Within GGA-PBE, Na2AgAs (Cmcm, No. 63) is found to have a mean atomic volume of 23 Å^3/atom. Experimentally, Na2AgAs (C2221) has a volume of 22.60 Å³/atom (diffraction).
Within r2SCAN+U, lutetium nickelate (P-1, No. 2) is found to have a mean atomic volume of 12 Å^3/atom. As measured, LuNiO3 (P21/c) has a volume of 10.31 Å³/atom (diffraction).
Within r²SCAN, Nb2Pd2In (P4/mbm) is found to have a mean atomic volume of 18 Å^3/atom.
IrGa (P213, No. 198) was studied in GGA-PBE, where its mean atomic volume equals 15 Å^3/atom. In experiments on IrGa (Pm-3m), the volume is 13.55 Å³/atom (diffraction).
Within GGA-PBE, RbGdF4 (P-6, No. 174) is found to have a mean atomic volume of 16 Å^3/atom.
TlCuRe2O8 (P-3m1, No. 164) was studied in r2SCAN+rVV10, where its mean atomic volume equals 17 Å^3/atom.
sodium borofluoride (I41/a, No. 88) was studied in r2SCAN0, where its mean atomic volume equals 11 Å^3/atom. As measured, NaBF4 (Cmcm) has a volume of 12.11 Å³/atom (diffraction).
Rh2SbTe2 (C2/m) was studied in r2SCAN+rVV10, where its mean atomic volume equals 22 Å^3/atom.